First-principles data

According to r2SCAN-L, ordered Mg0.25Cd0.5Hg0.25S [P3m1, trigonal] has a hole effective mass mh* harmonically averaged over directions of 0.393 m_e. At the r²SCAN level, ZrTiGe2O8 [Immm] (at 5 GPa) shows a lowest Γ-point phonon frequency excluding acoustic modes (imaginary reported as negative) of 54.82 1/cm. According to PBEsol, LaTiTaO6 [P-31c] (+1% biaxial strain in the (0001) plane) has an average electronic part of the relative permittivity of 5.011, a zero-frequency electronic refractive index (directional average) of 2.239 and a Δn (ne − no) of -0.251. According to PET-MAD-S 1.6 (machine-learned potential), potassium lanthanum bismuth telluride (K2LaBiTe4) [P2/m, monoclinic] has a formation energy of -1.26 eV per atom. According to PBEsol, Ga2Al3As5 [R3m] has an electron effective mass of 0.07 m_e. At the GFN1-xTB (tight binding) level, Al4NP3 [P-4m2, tetragonal] (remark: without LO-TO splitting) shows a highest Γ-point phonon frequency of 437 1/cm. At the PBEsol level, intermetallic Mn2CrSn [F-43m, cubic] (remark: doubtful) shows a formation energy of 0.18 eV per atom. At the r²SCAN level, strontium zinc phosphide (SrZn2P2) [P-3m1, trigonal] shows a hole effective mass mh* harmonically averaged over directions of 0.239 m_e. At the PET-OMat-S (machine-learned potential) level, Li2MgBr2Cl2 [Cmmm] shows a volume of 22.1 A^3/atom. At the r2SCAN+D3(BJ) level, ordered Sr0.5Ca0.5Bi2O4 [Cm, monoclinic] (+1.2% biaxial strain in the (100) plane) shows a longest center-to-vertex distance in the O coordination polyhedron of 2.279 Å and a perpendicular strain ε⊥ along the (100) normal of -0.588 %. At the HSE06 level, intermetallic Ti4IrAu [P4/mmm, tetragonal] shows a formation energy of -0.61 eV per atom. According to r2SCAN+D3(BJ), HfTiTe6 [Pm] has an average distance from the Te site to its first coordination shell of 2.955 Å. According to PBEsol, potassium palladium sulfide (K2PdS2) [Cmc21, orthorhombic] has a lowest Γ-point phonon frequency excluding acoustic modes (imaginary reported as negative) of 24.37 1/cm, an average electronic part of the relative permittivity of 5.614 and a zero-frequency electronic refractive index (directional average) of 2.369. According to SevenNet-0 (machine-learned potential), RuCu2Al [F-43m] has a bulk modulus K of 167 GPa. At the HSE06 level, zirconium indium silicide (Zr6InSi) [Pm-3, cubic] shows a volume of 21.2 A^3/atom. At the HSE06+D3(BJ) level, CdI2-type SnSe2 (remark: doubtful: it includes the strain energy of another functional's geometry) shows a formation energy of -0.43 eV per atom. Measurements on it find a formation enthalpy of -124.7 kJ/mol (298 K). At the r2SCAN+SOC level, copper tin sulfide (Cu2SnS3) [Imm2, orthorhombic] shows a density of states N(E) averaged over approximately EF ± 0.2 eV of 0.044 states/eV per atom. At the PBEsol level, lutetium gold silicide (LuAuSi) [P63mc, hexagonal] shows a volume of 18.7 A^3/atom. When LuAuSi (P-6m2) is measured, the volume is 18.79 Å³/atom (diffraction). At the r2SCAN+rVV10 level, sodium platinum selenide (Na2PtSe2) [Cmc21, orthorhombic] shows a theoretical lowest direct bandgap of 1.626 eV. According to SevenNet-0 (machine-learned potential), lanthanum gold arsenide (LaAuAs) [P3m1, trigonal] (remark: doubtful; without LO-TO splitting) has a highest Γ-point phonon frequency of 150 1/cm. At the PBEsol level, Ga4Al2BSb7 [R3m, rhombohedral] shows a bulk modulus K of 56 GPa. At the PET-OMat-S (machine-learned potential) level, L12 Ni3Ge [Pm-3m] (+1.6% uniaxial strain along [111], other dimensions held) shows a lowest Γ-point phonon frequency excluding acoustic modes (imaginary reported as negative) of 153.7 1/cm. At the SevenNet-0 (machine-learned potential) level, intermetallic MgYScAu2 [I-4m2, tetragonal] (remark: without LO-TO splitting) shows a highest Γ-point phonon frequency of 256 1/cm. According to PBEsol, cobalt niobium silicide (Co2NbSi3) [P-4m2, tetragonal] has a volume of 13.7 A^3/atom.